First-principles data

Crystal, Symmetry, System, measured, Theory, Remark, Result
CaAlSiN3, "P21, #4", -, "CaAlSiN3 (orthorhombic, Cmc21): band gap = 4.91 eV", TASK, -, calculated band gap 4.75 eV
RuB2, "Pmmn, #59", "Y-on-Ru substitution, on 1 of 8 sublattice sites", -, DFT (r2SCAN), -, substitution energy 3.27 eV
PdAu, "Pmma, #51", "(100) slab, thickness t = 9.3 Å", -, r2SCAN+SOC, -, density of states within about 0.2 eV of the Fermi level 0.782 states/eV per atom
Co2NiAl, "I-4m2, #119", "(100) slab, thickness t = 7.3 Å", -, DFT (r2SCAN), -, density of states within about 0.2 eV of the Fermi level 0.761 states/eV per atom; spin polarisation near the Fermi level -56.78 %; largest spin moment on one atom 1.967 μB
Al5As3Sb2, Imm2, "(010) surface, 10.4 Å film", -, optPBE-vdW, doubtful: it includes the strain energy of another functional's geometry, surface energy 0.67 J/m²
Mo2CrRuN4, "P-3m1, #164", "(10-10) slab, thickness t = 4.9 Å", -, PBEsol+DMFT, -, largest lasting moment of a d shell in the paramagnet 0.381 μB; largest instantaneous moment of a d shell 1.902 μB; mass enhancement of the quasiparticles 1.311
Y3Pd2Ga3Ge, "P-62m, #189", -, -, DFT (PBEsol), without LO-TO splitting, top optical phonon 197 cm⁻¹
In3NAsSb, "Imm2, #44", -, -, DFT (LDA), -, density of states within about 0.4 eV of the Fermi level 0.233 states/eV per atom
Zr2InAl, "I4/mmm, #139", "Si-on-Al substitution, on 1 of 8 sublattice sites", -, HSEsol, -, density of states within about 0.4 eV of the Fermi level 0.487 states/eV per atom
spinel MgV2O4, Fd-3m, -, "ordered moment = 0.47 μB (for V, the component along c, at a low temperature, by neutron diffraction, on a single crystal)", DFT (r2SCAN), not the ground state, density of states within about 0.4 eV of the Fermi level 0.513 states/eV per atom; spin polarisation near the Fermi level 99.54 %; largest spin moment on one atom 1.647 μB
Ti2VPd9, "P4/mmm, #123", "neutral Pd vacancy (site 1 of 4), 48-site supercell", -, DFT (r2SCAN), -, density of states within about 0.4 eV of the Fermi level 0.438 states/eV per atom; spin polarisation near the Fermi level 43.60 %; net spin moment of the cell 7.094 μB; largest spin moment on one atom 1.972 μB
Au8InSn2, "C2/m, #12", -, -, hybrid DFT (HSE06), doubtful: it includes the strain energy of another functional's geometry, energy of formation -0.04 eV per atom
MgCd3Po4, "I-42m, #121", "Ag-on-Mg substitution, on 1 of 4 sublattice sites", -, DFT (PBEsol), doubtful: it includes the strain energy of another functional's geometry, substitution energy 2.15 eV
Ba3Ru4Ga4, "I-42m, #121", "neutral O interstitial, 33-atom cell, μi = μi(pure element)", -, optPBE-vdW, doubtful: it includes the strain energy of another functional's geometry, defect formation energy -2.79 eV
ZrNb2P, Cmcm, "Hf substituting for Nb, 1 in 12", -, DFT (r2SCAN), -, lattice constant a 3.545 Å; lattice constant b 9.997 Å; lattice constant c 8.047 Å; mean distance from the doped site to its 11 nearest neighbours 2.948 Å; change in volume per atom 0.702 %
L12 Fe3Ga, Pm-3m, "Pt substituting for Fe, 16.7% Pt", -, PBEsol+DMFT, -, largest lasting moment of a d shell in the paramagnet 2.059 μB; largest instantaneous moment of a d shell 2.472 μB
HfMoSi, "Pnma, #62", -, -, hybrid DFT (HSE06), doubtful: it includes the strain energy of another functional's geometry, energy of formation -0.77 eV per atom
InGaSe3, C2/m, "neutral Ga-on-In antisite, 30-atom cell, from the pure elements", -, DFT (LDA), doubtful: it includes the strain energy of another functional's geometry, defect formation energy 0.21 eV
Ca4PbTe5, "I4/mmm, #139", "(100) slab, thickness t = 9.0 Å", -, DFT (LDA), -, ionization potential 4.53 eV
MgMoN2, P63/mmc, "La substituting for Mo, 1 in 8", -, r2SCAN-L, doubtful: it includes the strain energy of another functional's geometry, substitution energy 5.54 eV
Sr2ZnPBi, "P21/m, #11", "(010) slab, thickness t = 6.7 Å", -, r2SCAN+SOC, -, electron affinity 2.89 eV
YInO3, "P63cm, #185", -, "band gap = 3.8 eV (powder, diffuse reflectance edge)", B1WC, -, calculated widest gap near the Fermi level 3.432 eV; calculated gap between filled and empty levels 3.432 eV
Cd6Zn2SSe7, P3m1, "neutral Cd interstitial, 48-atom cell", -, hybrid DFT (HSE06), -, largest shift of a host atom 0.155 Å
MoRh4, "I4/m, #87", "(110) slab, thickness t = 8.5 Å", -, DFT (PBEsol), -, surface energy 2.95 J/m²